Calculated properties

crystal, symmetry, system, method, remark, result, experiment
Co2Ni2AsP3, Pmm2, -, LAK, doubtful: it includes the strain energy of another functional's geometry, energy of formation -0.17 eV/atom, -
VO2, -, "(100) film, about 9 Å thick, with Se for the outermost O", DFT-PBE, -, mean distance to the nearest neighbour 1.942 Å; height between the outermost atoms 10.34 Å; distance from a replaced site to the nearest atom of the rest of the film 2.439 Å, -
SrB6(311), "Pm-3m, No. 221", 3.8 Å thin film, DFT-HSE06, -, calculated band gap 0.36 eV, "bulk SrB6 (cubic hexaboride (CaB6 type), Pm-3m): band gap = 1.0 eV (20 K, ARPES)"
ordered Sn0.5Ge0.5S0.5Se0.5, "Pmc21, No. 26", -, DFT-PBEsol, -, calculated band gap 0.58 eV, -
Hf2TiCN2, "I4mm, No. 107", "tungsten-for-titanium substitution, 1 in every 5 substituted", DFT-PBEsol, -, substitution energy 3.06 eV, -
cubic ZrN(001), -, 13.8 Å thin film, DFT-PBEsol, -, density of states within about 0.2 eV of the Fermi level 0.304 states/eV per atom, -
Co3Se4, -, "(001) thin film, ≈11-Å-thick layer", DFT (LDA), -, density of states within about 0.2 eV of the Fermi level 0.912 states/eV per atom, -
ordered ZrBr3.5Cl0.5, "P1, No. 1", -, DFT (LDA), -, volume 29.2 Å³/atom, -